Computed values

tetragonal Na₂PtH₂ in No. 139 / isotropic Eliashberg theory in r2SCAN / isotropic Eliashberg Tc (r2SCAN): 0.0 K
orthorhombic LiPdGa in No. 62 / r2SCAN meta-GGA / α_sol (flat surface): 36 % / −ε1/ε2 at 633 nm: 0.78 / R(633 nm): 65 % / daylight transmittance at a film thickness of 10 nm: 37 % / ΔR between polarizations at 633 nm: 7 points
hexagonal Nb₃SiB₅ in No. 189 / r2SCAN meta-GGA / magnetic moment per atom: 0.00 μB per atom
rhombohedral K₂Sc₂Se₃S in No. 160 / r2SCAN+rVV10 / magnetic moment per atom: 0.00 μB per atom
monoclinic K₃BP₂ in No. 14 / r2SCAN+rVV10 / volume per atom: 29.8 Å3/atom; vs expt.: K3BP2 (C2/c): volume 29.20 Å³/atom (diffraction)
orthorhombic InGaS₃ in No. 36 / HSE06+D3 / magnetic moment per atom: 0.00 μB per atom
defect chalcopyrite zinc indium telluride / r2SCAN with spin-orbit coupling / Eg (r2SCAN+SOC): 1.13 eV; vs expt.: band gap 1.4 eV (indirect, photoconductivity)
tetragonal CdSnGeS₄ in No. 82 / a fit to the RPA's screening (on r2SCAN's bands) / screening parameter: 1.23 Å⁻¹
SrGeF4 in P4/nmm / r2SCAN meta-GGA / calculated density: 4.47 g/cm^3 / energy relative to competing phases: 84 meV atom⁻¹ / cohesive energy: 4.70 eV atom⁻¹
tetragonal MgBeI₄ in No. 82 / DFT-LDA / maximum e33 over all orientations: 0.11 C/m² / largest longitudinal piezoelectric strain constant d33*: 6.6 pC/N / maximum longitudinal piezoelectric voltage coefficient: 127.8 mV m/N / highest shear piezoelectric constant d of any crystal cut: 22.0 pC/N / hydrostatic charge constant (dh): 0.0 pC/N / maximum longitudinal thickness-mode coupling k_t²: 0.8 %
cubic PbGeO₃ (lead metagermanate) in No. 221 / HSE06 hybrid DFT / computed smallest valence-to-conduction band separation at the same k-point: 3.01 eV
WAl4 in Cm / r2SCAN meta-GGA / majority-minus-minority spin polarisation of the current: 0.0 %
hexagonal CaHf₂N₃ in No. 194, wavelength: 633, thickness: 10 / DFT (PBEsol) / plasma energy (minimum over polarisation directions): 4.37 eV / transparency bandwidth above the lowest plasmon energy: 0.59 eV / R(633 nm): 12 % / −ε1/ε2 at 633 nm: 0.00 / perceptual lightness L*: 50 / a* (+ red, − green): -4
cubic CaPt₃O₄ in No. 223 / r2SCAN, from the Fermi surface / ⟨ħω_p⟩: 1.73 eV
Ni2H in R3m / r2SCAN meta-GGA / heat of formation: 0.06 eV atom⁻¹; vs expt.: NiH0.5 (alloy): formation enthalpy -2.2 kJ/mol (298 K, calorimetry)
inverse perovskite LiSrH3 in Pm-3m / r2SCAN meta-GGA / magnetic moment per atom: 0.00 μB per atom